DFT results

formula & space group & system & observed & functional & remark & maximum zone-center phonon frequency (no LO-TO splitting) [cm-1] \\
\hline
trigonal Rb$_2$LaAgI$_6$ & P-3m1 & - & - & PET-MAD-S 1.6 (machine-learned potential) & without LO-TO splitting & 149 \\
rhombohedral InAlPSb & R3m & -1.2% biaxial strain in the (0001) plane & - & PBEsol & without LO-TO splitting & 351 \\
orthorhombic dimagnesium silicate & Cmc2$_1$ & - & Mg2SiO4 (Fd-3m): highest zone-centre phonon 834 cm⁻¹ (Raman) & r2SCAN & without LO-TO splitting & 899 \\
Ba2CuNiGe6 & Amm2 & on the lattice of Ba2CuAgGe6 & - & r2SCAN & without LO-TO splitting & 195 \\
hexagonal RbAlPH & P6$_3$mc & +1.5% biaxial strain in the (0001) plane & - & B3LYP+SOC & without LO-TO splitting & 1679 \\
Ga3PAs2 & I-4m2 & +2.4% biaxial strain in the (001) plane & - & PBEsol & without LO-TO splitting & 334 \\
hexagonal Sn$_2$Se & P6$_3$/mmc & - & - & optB88-vdW & without LO-TO splitting & 136 \\
D022 VNi$_3$ & - & +0.8% uniaxial strain along [001] & - & HSE06 & without LO-TO splitting & 288 \\
tetragonal W$_3$Fe$_5$ & P4/mmm & at 1.5 GPa & - & MACE-MPA-0 (machine-learned potential) & without LO-TO splitting & 207 \\
tetragonal HfTiMnPt & P4mm & - & - & PET-OMat-S (machine-learned potential) & without LO-TO splitting & 299 \\
orthorhombic Rb$_3$KI$_4$ & Cmmm & -3% biaxial strain in the (001) plane & - & PBEsol & without LO-TO splitting & 118 \\
ZnGa7 & Fm-3m & - & - & HSE12 & without LO-TO splitting & 165 \\